Simulation summary

C6 Cs2 Ir1 Li1 N6 (#225), +1.2% biaxial strain in the (001) plane
functional: GGA-PBEsol
theoretical band gap: 5.32 eV

Ni1 Zr1 (#123), at 7.5 GPa
functional: GGA-PBE
volume: 15.5 Å³/atom
experiment: Ni1 Zr1 (Cmcm) at ambient pressure: volume 16.65 Å³/atom (diffraction)